DFT results

Task: estimate the PBE result for Sc2S3 (space group C2/m) (-1% uniaxial strain along [010]).
Answer: lattice constant a 6.420 angstrom, lattice constant b 10.97 angstrom, length of lattice vector c 6.401 angstrom, calculated density 2.906 g/cm³, average nearest-neighbour interatomic distance 2.560 angstrom and shortest bond length from S to its first coordination sphere 2.553 angstrom
In the lab, unstrained Sc2S3 (orthorhombic, Fddd) shows a density of 2.91 g/cm³ (298 K).

Q: What does PBEsol give for monoclinic NbTaO₅ (space group C2/m, No. 12) (pressure: 1.5 GPa)?
A: The lattice constant a is 7.653 angstrom, the lattice constant b is 7.698 angstrom, the length of lattice vector c is 6.788 angstrom, the calculated density is 6.142 g/cm³, the average nearest-neighbour interatomic distance is 1.921 angstrom and the shortest bond length from O to its first coordination sphere is 1.883 angstrom.

Q: What does r²SCAN give for rhombohedral CdPbTe₂ (space group R-3m, No. 166) (uniaxial [0001] strain of -2.4%)?
A: The lattice constant a is 4.497 angstrom, the length of lattice vector c is 21.32 angstrom, the calculated density is 7.668 g/cm³, the average nearest-neighbour interatomic distance is 3.106 angstrom, the shortest bond length from Te to its first coordination sphere is 3.063 angstrom and the longest Te bond length in the first coordination shell is 3.234 angstrom.

Task: estimate the PBE result for monoclinic MoP₂ (space group C2/m, No. 12) (-1.5% biaxial strain parallel to (001)).
Answer: lattice constant a 8.390 angstrom, lattice constant b 3.119 angstrom, length of lattice vector c 7.548 angstrom, calculated density 6.053 g/cm³, average nearest-neighbour interatomic distance 2.384 angstrom and shortest bond length from P to its first coordination sphere 2.194 angstrom
In the lab, MoP2 (C2/m) shows c = 7.472 Å (X-ray diffraction, on the paper's own axes).

Q: What does PBEsol give for Ni2InBi (space group P4mm) (at 16 GPa)?
A: The lattice constant a is 3.439 angstrom, the length of lattice vector c is 5.220 angstrom, the calculated density is 11.87 g/cm³, the average nearest-neighbour interatomic distance is 2.464 angstrom, the shortest bond length from Bi to its first coordination sphere is 2.498 angstrom and the longest Bi bond length in the first coordination shell is 2.722 angstrom.

Task: estimate the PBEsol result for orthorhombic NiFe₄ (space group Fmmm, No. 69) (+2% biaxial strain parallel to (001)).
Answer: lattice constant a 2.894 angstrom, lattice constant b 3.982 angstrom, length of lattice vector c 19.25 angstrom, calculated density 8.448 g/cm³, average nearest-neighbour interatomic distance 2.404 angstrom and shortest bond length from Ni to its first coordination sphere 2.400 angstrom

Task: estimate the PBE+U result for rhombohedral SnNiO₃ (space group R-3, No. 148).
Answer: lattice constant a 5.314 angstrom and length of lattice vector c 14.16 angstrom

Q: What does r2SCAN+D3(BJ) give for tetragonal MgSnO₂ (space group P4mm, No. 99) (pressure: 2 GPa)?
A: The lattice constant a is 3.790 angstrom, the length of lattice vector c is 4.448 angstrom, the calculated density is 4.548 g/cm³, the average nearest-neighbour interatomic distance is 2.028 angstrom, the shortest bond length from Mg to its first coordination sphere is 1.979 angstrom and the longest Mg bond length in the first coordination shell is 1.979 angstrom.

Q: What does PBE give for C49-TiSi₂ (+0.5% biaxial strain parallel to (010))?
A: The lattice constant a is 3.564 angstrom, the lattice constant b is 13.51 angstrom, the length of lattice vector c is 3.596 angstrom, the calculated density is 3.990 g/cm³, the average nearest-neighbour interatomic distance is 2.513 angstrom and the shortest bond length from Si to its first coordination sphere is 2.407 angstrom.
Experimentally, TiSi2 (Cmcm) has a = 3.55, b = 13.49, c = 3.55 Å (film, X-ray diffraction, on the paper's own axes). Experimentally, unstrained TiSi2 (C49, Cmcm) has a density of 3.9 g/cm³.

Q: What does PBE give for ZnIn2 (space group I4/mcm) (+2.4% uniaxial strain along [001])?
A: The lattice constant a is 6.986 angstrom, the length of lattice vector c is 5.710 angstrom, the calculated density is 7.031 g/cm³, the average nearest-neighbour interatomic distance is 2.950 angstrom, the shortest bond length from In to its first coordination sphere is 2.997 angstrom and the longest In bond length in the first coordination shell is 3.726 angstrom.

Task: estimate the PBEsol result for monoclinic GaSc₂YN₄ (space group C2/m, No. 12) (uniaxial [001] strain of -2.4%).
Answer: lattice constant a 10.29 angstrom, lattice constant b 4.557 angstrom, length of lattice vector c 8.783 angstrom, calculated density 5.434 g/cm³, average nearest-neighbour interatomic distance 2.134 angstrom and shortest bond length from N to its first coordination sphere 2.073 angstrom

Q: What does r²SCAN give for HfZr4O10 (space group R-3m) (at 10 GPa)?
A: The lattice constant a is 3.552 angstrom, the length of lattice vector c is 43.50 angstrom, the calculated density is 7.373 g/cm³, the average nearest-neighbour interatomic distance is 2.172 angstrom, the shortest bond length from Zr to its first coordination sphere is 2.176 angstrom and the longest Zr bond length in the first coordination shell is 2.181 angstrom.

Q: What does PBEsol give for monoclinic Cu₈Ag₆PtNi (space group Pm, No. 6) (-1.2% biaxial strain parallel to (010))?
A: The lattice constant a is 4.610 angstrom, the lattice constant b is 2.743 angstrom, the length of lattice vector c is 17.13 angstrom, the calculated density is 10.84 g/cm³, the average nearest-neighbour interatomic distance is 2.552 angstrom and the shortest bond length from Pt to its first coordination sphere is 2.538 angstrom.

Task: estimate the PBE result for trigonal YLa₅O₉ (space group P3m1, No. 156) (-0.75% biaxial strain parallel to (11-20)).
Answer: lattice constant a 3.889 angstrom, length of lattice vector c 18.28 angstrom, calculated density 6.382 g/cm³, average nearest-neighbour interatomic distance 2.395 angstrom, shortest bond length from Y to its first coordination sphere 2.229 angstrom and longest Y bond length in the first coordination shell 2.308 angstrom

Task: estimate the r²SCAN result for orthorhombic Ti₃SrBa₂O₉ (space group Cmmm, No. 65) (pressure: 10 GPa).
Answer: lattice constant a 5.527 angstrom, lattice constant b 16.56 angstrom, length of lattice vector c 3.904 angstrom, calculated density 6.038 g/cm³, average nearest-neighbour interatomic distance 2.108 angstrom and shortest bond length from Sr to its first coordination sphere 2.707 angstrom

Task: estimate the PBE+D3(BJ) result for trigonal ReSnS₃Se (space group P3m1, No. 156) (uniaxial [0001] strain of -1.2%).
Answer: lattice constant a 3.443 angstrom, length of lattice vector c 11.70 angstrom, calculated density 6.637 g/cm³, average nearest-neighbour interatomic distance 2.519 angstrom, shortest bond length from Sn to its first coordination sphere 2.567 angstrom and longest Sn bond length in the first coordination shell 2.689 angstrom

Task: estimate the PBEsol result for MnFe2Ni9 (space group P4/mmm) (+0.75% biaxial strain in the (001) plane).
Answer: lattice constant a 3.522 angstrom, length of lattice vector c 10.40 angstrom, calculated density 8.940 g/cm³, average nearest-neighbour interatomic distance 2.459 angstrom, shortest bond length from Mn to its first coordination sphere 2.491 angstrom and longest Mn bond length in the first coordination shell 2.496 angstrom

Task: estimate the r²SCAN result for monoclinic Cd₂Pb₃Se₅ (space group C2/m, No. 12) (+2% biaxial strain parallel to (001)).
Answer: lattice constant a 13.46 angstrom, lattice constant b 6.186 angstrom, length of lattice vector c 9.351 angstrom, calculated density 7.459 g/cm³, average nearest-neighbour interatomic distance 2.877 angstrom and shortest bond length from Cd to its first coordination sphere 2.786 angstrom

Task: estimate the r²SCAN result for hexagonal In₂Mg₂O₅ (space group P6₃/mmc, No. 194) (+1% biaxial strain parallel to (11-20)).
Answer: lattice constant a 3.465 angstrom, length of lattice vector c 22.88 angstrom, calculated density 5.053 g/cm³, average nearest-neighbour interatomic distance 2.023 angstrom, shortest bond length from In to its first coordination sphere 1.989 angstrom and longest In bond length in the first coordination shell 2.272 angstrom

Q: What does PBE give for monoclinic InAlNa₂Si₄O₁₂ (space group C2, No. 5) (+2.4% biaxial strain parallel to (001))?
A: The lattice constant a is 10.04 angstrom, the lattice constant b is 9.158 angstrom, the length of lattice vector c is 5.369 angstrom, the calculated density is 3.506 g/cm³, the average nearest-neighbour interatomic distance is 1.750 angstrom and the shortest bond length from Si to its first coordination sphere is 1.605 angstrom.

Q: What does PBEsol give for orthorhombic FeZrH₂ (space group Cmmm, No. 65)?
A: The lattice constant a is 6.362 angstrom, the lattice constant b is 7.317 angstrom, the length of lattice vector c is 2.945 angstrom, the calculated density is 7.223 g/cm³ and the average nearest-neighbour interatomic distance is 1.922 angstrom.

Q: What does LDA give for hexagonal NiCrAs (space group P-62m, No. 189) (uniaxial [11-20] strain of -1.5%)?
A: The lattice constant a is 5.865 angstrom, the length of lattice vector c is 3.623 angstrom, the calculated density is 8.654 g/cm³, the average nearest-neighbour interatomic distance is 2.301 angstrom, the shortest bond length from Cr to its first coordination sphere is 2.412 angstrom and the longest Cr bond length in the first coordination shell is 3.070 angstrom.
Experimentally, unstrained NiCrAs (P-62m) has a = 6.102, c = 3.654 Å (diffraction).

Q: What does PBEsol give for tetragonal ordered In₀.₅Al₀.₅Sb (space group P-4m2, No. 115) (-0.75% biaxial strain parallel to (001))?
A: The lattice constant a is 4.439 angstrom, the length of lattice vector c is 6.353 angstrom, the calculated density is 5.111 g/cm³, the average nearest-neighbour interatomic distance is 2.701 angstrom, the shortest bond length from Al to its first coordination sphere is 2.672 angstrom and the longest Al bond length in the first coordination shell is 2.672 angstrom.

Task: estimate the PBE result for monoclinic Ag₃LiCl₄ (space group C2/m, No. 12) (-1.5% biaxial strain parallel to (001)).
Answer: lattice constant a 12.77 angstrom, lattice constant b 3.814 angstrom, length of lattice vector c 6.941 angstrom, calculated density 4.718 g/cm³, average nearest-neighbour interatomic distance 2.695 angstrom and shortest bond length from Li to its first coordination sphere 2.614 angstrom